Within PBEsol, Zn6SeS2Te3 [P31m] (+1.6% biaxial strain in the (0001) plane, other dimensions held) (remark: without LO-TO splitting) is found to have a highest Γ-point phonon frequency of 290 cm⁻¹.
WTaSi2 [Pmc21] was studied in MACE-MPA-0 (machine-learned potential) (remark: without LO-TO splitting), where its highest Γ-point phonon frequency equals 400 cm⁻¹.
Within PW91, Co7LiO8 [R-3m] is found to have a calculated energy band gap of 0.00 eV.
Within PBE, NiSi2 [Fm-3m] (-4.5% uniaxial strain along [001], other dimensions held) (remark: without LO-TO splitting) is found to have a highest Γ-point phonon frequency of 381 cm⁻¹.
Measurements on FeCr2Se4 (monoclinic, C2/m) find an ordered moment of 3.4 μB (for Fe, neutron diffraction). FeCr2Se4 [Fd-3m] was studied in PBEsol, where its average DOS within approximately ±0.4 eV of the Fermi level equals 0.550 states/eV per atom, its spin polarization ratio near the Fermi energy equals 79.23 % and its largest single-site spin moment (m_max) equals 2.845 μ_B.
In experiments on unstrained CdSnO3 (Pnma), the band gap is 3.0 eV (powder). Within HSE06@PBE, cadmium metastannate (CdSnO3) [C2/m] (-2% biaxial strain in the (001) plane) is found to have a calculated energy band gap of 2.07 eV.
Within PBE+U, Ti3TlNi4O12 [R-3] is found to have a lattice parameter along the a axis of 10.89 angstrom and a lattice parameter c of 6.153 angstrom.
CsAu2Br3 [Cmcm] was studied in HSE06@PBE, where its calculated energy band gap equals 2.32 eV.
Within PBE0, SnSi2GeO8 [C2] is found to have a calculated energy band gap of 6.11 eV.
Within PET-MAD-S 1.6 (machine-learned potential), GeSi3O8 [Cmmm] (-1.5% biaxial strain in the (010) plane) (remark: without LO-TO splitting) is found to have a highest Γ-point phonon frequency of 946 cm⁻¹.
MgPbZn2Te4 [P-4m2] was studied in MACE-MPA-0 (machine-learned potential) (remark: without LO-TO splitting), where its highest Γ-point phonon frequency equals 251 cm⁻¹.
ZnGeN2 [R3m] (at 12 GPa) was studied in PBEsol, where its wavenumber of the lowest-lying optical phonon at the Brillouin zone centre (negative if imaginary) equals 110.7 cm⁻¹.
As measured, K6MnSe4 (P63mc) has a = 10.263, c = 7.885 Å (diffraction). K6MnSe4 [P63mc] (no spin) was studied in PBEsol, where its lattice parameter along the a axis equals 10.10 angstrom, its lattice parameter c equals 7.816 angstrom, its mass per unit volume equals 2.911 g/cm3 and its ⟨dNN⟩ equals 2.841 angstrom.
Within revPBE, NbTaCN [P3m1] is found to have an average DOS within approximately ±0.2 eV of the Fermi level of 0.645 states/eV per atom and a mean Fermi speed of 3.607 10⁵ m/s.
TiMoC2 [P-3m1] was studied in SevenNet-0 (machine-learned potential), where its average volume per atom equals 10.6 Å³/atom.
Within PBE, ZnCdS2 [P-4m2] (-1% biaxial strain in the (110) plane) (remark: without LO-TO splitting) is found to have a highest Γ-point phonon frequency of 294 cm⁻¹.
Within PBEsol, Ga3N2As [P3m1] is found to have an average DOS within approximately ±0.2 eV of the Fermi level of 0.132 states/eV per atom.
Experimentally, NaNbO3 (Pm-3m) has a volume of 12.24 Å³/atom (diffraction). cubic perovskite sodium niobate was studied in r2SCAN, where its average volume per atom equals 12.3 Å³/atom.
Within PBEsol, Cu2AsBr [P3m1] (+3% uniaxial strain along [11-20]) is found to have an average volume per atom of 19.9 Å³/atom.
Mg2SbI [R3m] was studied in vdW-DF2 (remark: without LO-TO splitting), where its highest Γ-point phonon frequency equals 277 cm⁻¹.
Within MACE-MPA-0 (machine-learned potential), Ga2In2P3Sb [Amm2] (-1.6% uniaxial strain along [100]) is found to have an average volume per atom of 25.7 Å³/atom.
Si5GeN8 [Pm] (+3% uniaxial strain along [100], other dimensions held) was studied in GFN1-xTB (tight binding), where its calculated energy band gap equals 3.41 eV.
A sheet of ZnGeCl6 (on the lattice of ZnGeBr6) was studied in PBE, where its ⟨dNN⟩ equals 2.390 angstrom, its vertical height h between the lowest and highest atoms equals 2.684 angstrom and its mean Cl-site bond distance (CN = 2) equals 2.467 angstrom.
Within PBEsol, Li2CdZnP2 [R3m] (-2% biaxial strain in the (0001) plane) is found to have a wavenumber of the lowest-lying optical phonon at the Brillouin zone centre (negative if imaginary) of 81.07 cm⁻¹.
AgW3 [P2/m] was studied in PBEsol, where its average volume per atom equals 15.9 Å³/atom.
Within PET-OMAD-S (machine-learned potential), NbMo [Cmmm] is found to have an average volume per atom of 16.3 Å³/atom.
Sc2GeSiO7 [Cm] was studied in GW (G₀W₀@PBE), where its calculated Eg (direct) equals 7.114 eV.
calcium thiogallate (CaGa2S4) [Cccm] was studied in PBEsol, where its longest Ca–neighbour distance in the first coordination sphere equals 3.008 angstrom.
AlPtMo6 [Pm-3] was studied in PBE, where its average volume per atom equals 15.5 Å³/atom.
Within MACE-MPA-0 (machine-learned potential), Co3PdGe2Si2 [Pm] (remark: without LO-TO splitting) is found to have a highest Γ-point phonon frequency of 346 cm⁻¹.
Experiment gives Te (P3121) a volume of 33.77 Å³/atom (diffraction). trigonal Te [P3121] was studied in PET-OMat-S (machine-learned potential) (remark: doubtful: it relaxed to a cell whose proportions differ from the given one's by over 8%), where its average volume per atom equals 35.2 Å³/atom.
Within rev-vdW-DF2, MnGeCl6 [R3] is found to have a lattice parameter along the a axis of 6.163 angstrom, a lattice parameter c of 17.19 angstrom, a mass per unit volume of 2.999 g/cm3 and a ⟨dNN⟩ of 2.353 angstrom.